tetragonal TiPtPd<sub>2</sub> (P4/mmm, tetragonal) by r²SCAN => volume 15 Å³ per atom
tetragonal NbIn<sub>2</sub> (P4/mmm, tetragonal) by HSE => volume 21 Å³ per atom
Ni2Al (I4/mmm) by MACE-MPA-0 (machine-learned potential) => volume 12 Å³ per atom
monoclinic aluminum orthophosphate (P2<sub>1</sub>, monoclinic), +1.2% biaxial strain in the (001) plane by DFT-LDA => volume 15 Å³ per atom; vs experiment: unstrained AlPO4 (P3221): volume = 12.88 Å³/atom (298 K, diffraction)
rhombohedral Sn<sub>2</sub>Cd<sub>2</sub>ZnTe<sub>5</sub> (R3m, rhombohedral) by GGA-PBEsol => volume 36 Å³ per atom
BaHCl (P4/nmm) by r2SCAN+rVV10 => volume 23 Å³ per atom; vs experiment: volume = 23.32 Å³/atom (diffraction)
Mg2Sn3 (R-3m) by HSE => volume 25 Å³ per atom
tetragonal Mg<sub>2</sub>ZnCdTe<sub>4</sub> (I-4, tetragonal) by SCAN+rVV10 => volume 32 Å³ per atom